Lu2MnS4 (Fd-3m): theory against experiment

Lattice constant a: calculated: DFT (PBEsol) 10.75 Å | expt.: 10.921 Å (diffraction)
Volume: calculated: DFT (PBE) 23.25 Å³/atom; PET-OMat-S+D3(BJ) (machine-learned potential) 22.38 Å³/atom; DFT (PBEsol) 22.17 Å³/atom; r2SCAN meta-GGA 23.12 Å³/atom | expt.: 23.26 Å³/atom (diffraction)
Density: calculated: r2SCAN meta-GGA 5.47 g/cm³; DFT (PBEsol) 5.705 g/cm³; DFT (PBE) 5.44 g/cm³ | expt.: 5.44 g/cm³ (spinel)